First-principles data

Q: What does SevenNet-0 (machine-learned potential) give for Ca4As2Se (P-6m2)?
A: The elastic constant C11 is 37.99 GPa, the elastic constant C12 is 43.64 GPa, the elastic constant C13 is 22.71 GPa, the elastic constant C33 is 60.22 GPa, the elastic constant C44 is 9.76 GPa and the highest zone-centre vibration of the computed cell is 225.2 cm⁻¹.

Experiment gives Bi2Te3 (R-3m) an ionisation energy of 5.3 eV (photoemission threshold).
Task: estimate the r2SCAN+D4 result for a sheet of Bi2Te3 (R-3m) (2 layers).
Answer: ionization energy 5.31 eV

Measurements on bulk HfO2 (monoclinic, P21/c) find a band gap of 5.8 eV.
Q: What does HSE06@PBE give for the (001) facet of m-hafnium oxide (film thickness 7.9 Å)?
A: The theoretical band gap is 6.12 eV.

Q: What does DFT (PBE) give for the (010) surface of Mg2Cd3SeTe4 (Cm) (4.6 Å film)?
A: The ionization energy is 5.69 eV.

Task: estimate the DFT-LDA result for the (111) facet of cubic HgAg$_{3}$ (Pm$\bar{3}$m) (film thickness 7.1 Å).
Answer: work function 4.80 eV

Task: estimate the DFT (PBE) result for Bi substituting for Mg (site 2 of 3) in Mg3Zn5O8 (Imm2) (1 in 6).
Answer: theoretical widest gap near the Fermi level 1.609 eV and theoretical gap between filled and empty levels 0.000 eV

Q: What does DFT (PBEsol) give for Ag2MgGeTeS3 (Cc)?
A: The mean distance from S to its 4 nearest neighbours is 2.441 Å and the mean distance from Te to its 4 nearest neighbours is 2.727 Å.

As measured, LuIn3 (Pm-3m) has a volume of 23.59 Å³/atom (diffraction).
Q: What does DFT-LDA give for LuIn3 (Pm-3m)?
A: The volume is 22.3 Å³ per atom.

Task: estimate the DFT (PBEsol) result for a 2D form of SnPt$_{3}$S$_{2}$Se$_{6}$ (remark: doubtful).
Answer: electron affinity 4.74 eV

Task: estimate the PBE0@PBE result for orthorhombic HfMoO$_{5}$ (Pmn2$_{1}$).
Answer: theoretical smallest direct gap 3.170 eV

Q: What does PBE+D3(BJ) give for monoclinic LiBi$_{4}$Sb$_{4}$InTe$_{14}$ (P2/m)?
A: The volume is 31.4 Å³ per atom.

Q: What does EAM (force field) give for the (110) facet of L10 NiCu (film thickness 5.2 Å)?
A: The surface energy is 1.68 J/m².